crystal & space group & system & observed & method & remark & result \\
\hline
ordered NbS$_{0.5}$Se$_{1.5}$ & No. 156 & - & - & GFN1-xTB (tight binding) & - & volume 17.2 Å³/atom \\
CoNi$_3$Si$_8$ (cobalt nickel silicide) & No. 221 & (001) plane strained biaxially by +1%, remaining dimensions unchanged & - & PBE & - & energy relative to the unstrained cell 2.713 meV/atom; mean in-plane stress, positive in tension 3.284 GPa \\
4H-CSi & - & (0001) in-plane biaxial strain of -1.5% & unstrained CSi (24-layer polytype, R3m): volume = 10.37 Å³/atom (diffraction) & CHGNet 0.3.0 (machine-learned potential) & - & volume 10.3 Å³/atom \\
NaCrSe$_2$ (sodium chromium selenide) & No. 166 & [1$\bar{1}$00] axis strained uniaxially by +0.75% & unstrained NaCrSe2 (R-3m): volume = 20.50 Å³/atom (300 K, diffraction) & MACE-MPA-0 (machine-learned potential) & - & volume 21.3 Å³/atom \\
BrF$_6$Na & No. 148 & - & - & PBE0@PBE & - & calculated smallest direct gap 5.691 eV \\
zinc blende InP & - & (001) in-plane biaxial strain of +2% & unstrained InP (F-43m): electron mass = 0.078 m_e (298 K) & SCAN & - & mean electron mass 0.05 m_e \\
MnP-type PtSi & - & (001) in-plane biaxial strain of +3% & - & PBE & - & longest distance from Si to its first shell of neighbours 2.958 Å; strain normal to the (001) plane -2.634 % \\
Sr$_2$HfTaO$_6$ (strontium hafnium tantalum oxide) & No. 12 & - & - & LAK & - & density of states within about 0.2 eV of the Fermi level 0.233 states/eV per atom \\
Al3GaO6 & R3 & - & - & r2SCAN & doubtful: it includes the strain energy of another functional's geometry & energy of formation -3.05 eV/atom \\
Co$_3$GePtSi$_3$ & No. 6 & - & - & PBEsol & - & volume 12.6 Å³/atom \\
ordered chalcopyrite P$_2$SnZn & - & - & density = 4.52 g/cm³ (chalcopyrite, 298 K, X-ray), a = 5.65, c = 11.3 Å (chalcopyrite, 298 K) & PBEsol & - & density 4.579 g/cm³; mean distance to the nearest neighbour 2.401 Å; lattice constant a 5.624 Å; lattice constant c 11.29 Å; mean distance from the Sn site to its 4 nearest neighbours 2.518 Å \\
MoReSe4 & - & sheet & - & LDA & - & density of states within about 0.2 eV of the Fermi level 0.412 states/eV per atom \\
AlGa$_5$P$_6$ (aluminum gallium phosphide) & No. 8 & - & - & HSE06@PBE & - & calculated band gap 2.29 eV \\
GaNbO$_4$ (gallium niobium oxide) & No. 14 & at the lattice parameters of AlNbO$_4$ & - & r2SCAN & - & hole mass (harmonic mean over directions) 1.892 m_e \\
Cd$_3$Mg$_3$S$_5$Se & No. 156 & - & - & r2SCAN & - & hole mass (harmonic mean over directions) 0.573 m_e \\
MnNiP$_2$S$_6$ & No. 5 & - & - & PBEsol & doubtful: it includes the strain energy of another functional's geometry & energy of formation -0.33 eV/atom \\
ordered Hf$_{0.25}$Ti$_{0.75}$N & No. 65 & applied [100]–[010] shear of +2.25% & - & SCAN & - & density of states within about 0.2 eV of the Fermi level 0.403 states/eV per atom \\
Au$_2$WS$_4$ (gold tungsten sulfide) & No. 111 & [110] axis strained uniaxially by -3% & - & PBE0@PBE & - & calculated band gap 1.86 eV \\
ordered In$_{0.4}$Ga$_{0.6}$N & No. 5 & - & - & GFN1-xTB (tight binding) & - & volume 14.4 Å³/atom \\
GaScO$_3$ (gallium scandium oxide) & No. 161 & at the lattice parameters of GaAlO$_3$ & - & PBE & doubtful & mean electron mass 2.61 m_e \\
PbSO4 & - & sheet, on the lattice of SnSO4 & - & HSE06@PBE & - & calculated smallest direct gap 6.039 eV \\
rutile O$_2$Sn & - & [001] axis strained uniaxially by +1.5% & unstrained O2Sn (P42/mnm): volume = 11.92 Å³/atom (diffraction) & rigid-ion Morse (force field) & - & volume 12.0 Å³/atom \\
NbSe$_2$ (niobium selenide) & No. 194 & at 1 GPa & NbSe2 (P63/mmc) at ambient pressure: volume = 21.44 Å³/atom (diffraction) & GFN1-xTB (tight binding) & - & volume 17.2 Å³/atom \\
Ba$_2$ZrPbO$_6$ (barium zirconium lead oxide) & No. 123 & (001) in-plane biaxial strain of +2.4% & - & AM05 & doubtful: the gap is so narrow that the bands may be inverted & hole mass (harmonic mean over directions) 1.374 m_e \\